DFT results

InGaSe2 (P63mc), sheet, 1 layer / DFT (LDA) (remark: doubtful) / ionization potential (IP) 6.07 eV
Cd3CoSe2S2 (Amm2) / DFT-PBE (remark: doubtful: the gap is so narrow that the bands may be inverted) / me* 2.19 m_e
TiCo (R-3m) / PET-OMat-S (machine-learned potential) (remark: doubtful: the cell and its end members may not have kept one structure) / mixing energy relative to Ti and Co in the P63/mmc structure -349.3 meV/atom
α-SnO, sheet, 1 layer / LDA (VWN) / theoretical VBM–CBM gap 2.94 eV; vs expt.: SnO (P4/nmm): optical gap = 4.2 eV (nanostructure, 1 layer, electron energy-loss onset)